Mn₃Rh₄PdAgIn₃ [I4̄m2] by r2SCAN -> atomic volume 16 Å³ per atom
CaMgCu$_{2}$P$_{2}$ [P$\bar{3}$m1, #164] by r2SCAN+rVV10 -> atomic volume 16 Å³ per atom
MgSe$_{2}$ [Pnnm, #58] by r2SCAN -> atomic volume 23 Å³ per atom
V$_{3}$O$_{7}$ [P2$_{1}$/c, #14] by r2SCAN+U -> atomic volume 15 Å³ per atom
La$_{10}$Os$_{7}$Ir$_{3}$Si$_{10}$ [Pmm2, #25] by r2SCAN -> atomic volume 22 Å³ per atom
Ba$_{3}$Sr$_{3}$Be$_{2}$O$_{8}$ [R32, #155] by PBE0 -> atomic volume 16 Å³ per atom
RuRh$_{7}$As$_{4}$ [P$\bar{4}$3m, #215] by r2SCAN -> atomic volume 15 Å³ per atom
CaTeO4 [P2/c] by r2SCAN -> atomic volume 13 Å³ per atom; vs experiment: CaTeO4 (Pna21): volume = 16.87 Å³/atom (293 K, diffraction)
ZnB₄N₄ [No. 157] by r2SCAN -> atomic volume 12 Å³ per atom
Rb$_{2}$MgP$_{2}$S$_{6}$ [Pnnm, #58] by r2SCAN+rVV10 -> atomic volume 26 Å³ per atom
In$_{2}$Ge$_{2}$O$_{7}$ [C2/m, #12], ISPIN = 1 by r2SCAN -> atomic volume 13 Å³ per atom
GdIn7TeSe19 [P1] by r2SCAN+rVV10 -> atomic volume 29 Å³ per atom
AgCuZnSiS4 [Pc] by HSE06 -> atomic volume 20 Å³ per atom
Bi$_{16}$AuZr$_{15}$O$_{56}$ [P1, #1] by r2SCAN -> atomic volume 15 Å³ per atom
TiPtGa [P6$_{3}$/mmc, #194] by r2SCAN -> atomic volume 15 Å³ per atom
Na$_{2}$CdF$_{4}$ [Fd$\bar{3}$m, #227] by r2SCAN+rVV10 -> atomic volume 14 Å³ per atom
HfWC [P3m1, #156] by r2SCAN -> atomic volume 14 Å³ per atom
Y$_{2}$Pd$_{6}$B [R$\bar{3}$m, #166] by r2SCAN -> atomic volume 16 Å³ per atom
HgZnAs$_{2}$P$_{2}$ [P2$_{1}$/c, #14] by r2SCAN -> atomic volume 23 Å³ per atom
beta′-YMg$_{7}$ by r2SCAN -> atomic volume 24 Å³ per atom
Sn$_{2}$Se$_{3}$S [C2, #5] by r2SCAN+rVV10 -> atomic volume 30 Å³ per atom
Ca$_{3}$MgO [Pm$\bar{3}$m, #221] by r2SCAN -> atomic volume 24 Å³ per atom
AgCdBr$_{3}$ [R$\bar{3}$, #148] by HSE06 -> atomic volume 31 Å³ per atom
RbAl$_{4}$Sb$_{3}$Te$_{2}$ [P$\bar{4}$m2, #115] by r2SCAN+rVV10 -> atomic volume 31 Å³ per atom